Simulation summary

With r²SCANh, we obtain for NaLaMg4Zn12N12 in P312 a computed bandgap of 1.49 eV.
With DFT-HSE06, we obtain for Ac2MgHfTe6 in P2_1/c, #14 a computed bandgap of 1.43 eV.
Calculations on Cs4PtSn9 in I4mm, #107 with DFT-PBEsol yield a computed bandgap of 1.52 eV.
With DFT-HSE06, we obtain for Ga10SbP9 in Cm, #8 a computed bandgap of 1.34 eV.
Calculations on Ho2Ge2O7 in P41212 with DFT-HSE06 (remark: 4f levels left out) yield a computed bandgap of 5.77 eV.
With GW (G₀W₀@r²SCAN), we obtain for Ba2HgSe2 in P4/nmm, #129 (start: r²SCAN) a computed bandgap of 1.38 eV.
With DFT-HSE06, we obtain for forsterite (Mg2SiO4) in Pnma a computed bandgap of 6.70 eV. Measurements on it find a band gap of 8.7 eV (forsterite, 300 K, normal-incidence specular reflectance).
With r²SCAN+rVV10, we obtain for Ca3YCu3O6Cl2 in I4mm, #107 a computed bandgap of 0.00 eV.
With DFT-HSE06, we obtain for GeSeCl2 in Pna2_1, #33 a computed bandgap of 4.06 eV.
Calculations on Nb2Mo3O14 in R-3m, #166 with DFT-HSE06 yield a computed bandgap of 2.54 eV.
With DFT-HSE06, we obtain for AlMo3Si2ON8H3 in P3m1, #156 a computed bandgap of 1.09 eV.
With HSE06 with spin-orbit coupling, we obtain for NaBiS2 in Fdd2 a computed bandgap of 0.84 eV. As measured, NaBiS2 (alloy, Fm-3m) has a band gap of 1.4 eV (nanostructure, optical absorption).